DFT results

## GaTa [Cmcm, No. 63]
PET-MAD-S 1.6 (machine-learned potential) results
remark: without LO-TO splitting
highest optical phonon frequency at Γ: 283 cm-1

## Sr2Sn [Fm-3m]
DFT-PBEsol results
remark: without LO-TO splitting
highest optical phonon frequency at Γ: 112 cm-1

## Nb2CuCS2 [P3m1], -1% biaxial strain in the (11-20) plane
DFT-PBEsol results
remark: without LO-TO splitting
highest optical phonon frequency at Γ: 657 cm-1

## InTa<sub>3</sub> [P4/mmm, No. 123]
SOGGA results
remark: without LO-TO splitting
highest optical phonon frequency at Γ: 187 cm-1

## BaO<sub>3</sub>Zn<sub>2</sub> [Immm, No. 71]
DFT-PBEsol results
remark: without LO-TO splitting
highest optical phonon frequency at Γ: 551 cm-1

## HfIr<sub>6</sub>Sc<sub>4</sub>Ti [C2/m, No. 12], (100) biaxial strain, ε = +0.5%
PET-OMat-S (machine-learned potential) results
remark: without LO-TO splitting
highest optical phonon frequency at Γ: 278 cm-1

## Mg3Y2La [P4/mmm], on the lattice of Mg3Y2Sc
DFT-PBEsol results
remark: without LO-TO splitting
highest optical phonon frequency at Γ: 249 cm-1

## S [Cmme], at 2 GPa
DFT (LDA) results
remark: without LO-TO splitting
highest optical phonon frequency at Γ: 730 cm-1
experiment: S (orthorhombic S8, Fddd) at ambient pressure: highest zone-centre phonon 470 cm⁻¹ (powder, Raman)

## Ag<sub>2</sub>Br<sub>6</sub>GeSn [R3, No. 146], -1.5% uniaxial strain parallel to [0001]
DFT-PBEsol results
remark: without LO-TO splitting
highest optical phonon frequency at Γ: 165 cm-1

## AuCo<sub>7</sub> [Fm-3m, No. 225]
DFT-PBEsol results
remark: without LO-TO splitting
highest optical phonon frequency at Γ: 293 cm-1

## C<sub>3</sub>Si<sub>2</sub>W [Imm2, No. 44], +0.75% uniaxial strain parallel to [001]
DFT (r2SCAN) results
remark: without LO-TO splitting
highest optical phonon frequency at Γ: 777 cm-1

## BaZnSi [P-6m2]
optB88-vdW results
remark: without LO-TO splitting
highest optical phonon frequency at Γ: 251 cm-1

## C<sub>4</sub>Nb<sub>3</sub>Zr<sub>3</sub> [C2, No. 5]
PET-OMAD-S (machine-learned potential) results
remark: without LO-TO splitting
highest optical phonon frequency at Γ: 665 cm-1

## CdCu<sub>6</sub>Si [P-6m2, No. 187]
DFT-PBEsol results
remark: without LO-TO splitting
highest optical phonon frequency at Γ: 257 cm-1

## CCo<sub>2</sub> [Pnnm, No. 58], ε<sub>biax</sub> = -2.25% in the (001) plane, all other strains zero
DFT (r2SCAN) results
remark: without LO-TO splitting
highest optical phonon frequency at Γ: 746 cm-1

## MgO<sub>3</sub>V [Cmcm, No. 63], ε<sub>biax</sub> = +1.6% in the (100) plane, all other strains zero
HISS results
remark: without LO-TO splitting
highest optical phonon frequency at Γ: 1020 cm-1

## Nb2AlSiGe [Imm2]
PET-OMat-S (machine-learned potential) results
remark: without LO-TO splitting
highest optical phonon frequency at Γ: 408 cm-1

## Ba<sub>4</sub>BiITe<sub>2</sub> [I4/mmm, No. 139]
DFT (r2SCAN) results
remark: without LO-TO splitting
highest optical phonon frequency at Γ: 103 cm-1

## O<sub>3</sub>Sn<sub>2</sub> [R-3, No. 148], (0001) biaxial strain, ε = +1.2%
DFT (LDA) results
remark: doubtful: it relaxed to a cell whose proportions differ from the given one's by over 8%; without LO-TO splitting
highest optical phonon frequency at Γ: 602 cm-1

## HgIn<sub>2</sub>Te<sub>2</sub> [P2<sub>1</sub>/m, No. 11]
PET-OMat-S (machine-learned potential) results
remark: without LO-TO splitting
highest optical phonon frequency at Γ: 118 cm-1

## F<sub>2</sub>InO<sub>6</sub>ScSe<sub>2</sub> [Pm, No. 6]
SevenNet-0 (machine-learned potential) results
remark: without LO-TO splitting
highest optical phonon frequency at Γ: 807 cm-1

## AlLiMoOs [F-43m, No. 216], (001) biaxial strain, ε = -2.4%
DFT-PBEsol results
remark: without LO-TO splitting
highest optical phonon frequency at Γ: 489 cm-1

## GeLi<sub>2</sub>Se<sub>3</sub> [Imm2, No. 44]
hybrid DFT (HSE06) results
remark: without LO-TO splitting
highest optical phonon frequency at Γ: 360 cm-1

## CoCuPd8 [Cmmm]
DFT (r2SCAN) results
remark: without LO-TO splitting
highest optical phonon frequency at Γ: 236 cm-1